DFT results

Compound	Symmetry	System	Functional	Remark	Result	measured
MgB12C2	Imma, orthorhombic	(100) face, atoms: as cut	band alignment in G0W0 (on r2SCAN's bands)	-	G₀W₀ ionisation potential (IP) 7.38 eV; electron affinity χ at the G_0W_0 level 4.21 eV	-
BaZnO2	P3121, trigonal	V_O[0] defect	DFT-r2SCAN	-	ΔM_tot per vacancy 0.00 μB	-
Ba3Sr4O7	Immm, orthorhombic	V_Sr defect	the study of a defect in DD-RSH-CAM (with r2SCAN's lattice and size correction)	-	defect acceptor level above the VBM (DD-RSH-CAM) 1.41 eV; deepest defect level from the nearest band edge (DD-RSH-CAM) 1.70 eV	-
Ni2Co(PO4)2	P21	-	r2SCAN+U	-	bulk elastic modulus 109 GPa	-
NaYO2	C2/c, monoclinic	-	DFT-r2SCAN	-	shear modulus μ 64 GPa; E-modulus 160 GPa	-
SrZnO2	P3121, trigonal	-	DFT-r2SCAN	-	calculated density 5.06 g/cc; energy above the lowest-energy combination of other phases 27 meV/atom; atomisation energy per atom 4.53 eV per atom	-
SrAg9Zn2	I41/amd	-	DFT-PBEsol	-	magnetic moment 0.00 μ_B/atom	-
Zr2CuGa3	Cm	-	r2SCAN+rVV10	-	elongation of the crystal's equilibrium form 1.01; particle flatness (Wulff model) 1.04; weighted surface energy of the Wulff shape 1.91 J/m²; nanoparticle formation energy (size 5 nm) -0.364 eV per atom; sphericity of the equilibrium crystal shape 0.96	-
spinel Ag2MoO4	-	-	DFT-HSE06	-	calculated min. direct gap 3.60 eV	optical gap 3.38 eV (the highest of five samples, the lowest being 3.30 eV, at an unstated temperature, by diffuse reflectance, on a powder)
marcasite FeS2	-	-	DFT-HSE06	-	calculated min. direct gap 2.92 eV	-
TiTaC2	P4/mmm, tetragonal	phosphorus dissolved at low concentration	DFT-r2SCAN	-	ΔH_sol(P on C site) 0.53 eV; ΔH_sol(P on C site) at saturation 1.94 eV; volume change per P atom substituting for C 9.6 Å3	-
Cs3SbSe3	P213, cubic	-	G₀W₀@r2SCAN	-	calculated G₀W₀ quasiparticle band gap 4.01 eV	-
AgAlCr4Se8	F-43m, cubic	-	DFT-r2SCAN	-	bulk elastic modulus 76 GPa	-
Cs4CaF6	R-3c, rhombohedral	(12-32) face	r2SCAN+rVV10	-	surface energy 0.39 J/m²	-
NaV2O4	Pnma, orthorhombic	(010) face	DFT-r2SCAN	on (010), next to O and V	r2SCAN dissociative adsorption energy of H2 (adjacent fragments) 0.02 eV	-
Sc3NiAl3Si2	P-62m, hexagonal	-	DFT-r2SCAN	-	ΔE_f -0.77 eV per atom	-
Ru15InB24	P3m1, trigonal	-	DFT-r2SCAN	-	calculated energy band gap 0.00 eV	-
NaGaTiO4	Pmmn, orthorhombic	-	r2SCAN+U	-	bulk elastic modulus 87 GPa	-
Cu2HgGeTeSe3	Cm, monoclinic	-	DFT-r2SCAN	-	calculated density 6.47 g/cc; energy above the lowest-energy combination of other phases 28 meV/atom; atomisation energy per atom 3.00 eV per atom	-
NaNb3O8	Ibam	-	DFT-r2SCAN	-	shear modulus μ 53 GPa; E-modulus 145 GPa	-
Ca2HgZn2Se5	I-4m2, tetragonal	-	DD-r2SCANH with spin-orbit coupling	-	calculated energy band gap 2.20 eV	-
Y2In	P63/mmc, hexagonal	-	DFT-r2SCAN	-	magnetic moment 0.30 μ_B/atom	-
Y7Cu2Te2	Imm2, orthorhombic	-	DFT-HSE06	-	calculated energy band gap 0.00 eV	-
Ba4Bi3	I-43d, cubic	-	DFT-HSE06	-	calculated energy band gap 0.00 eV	-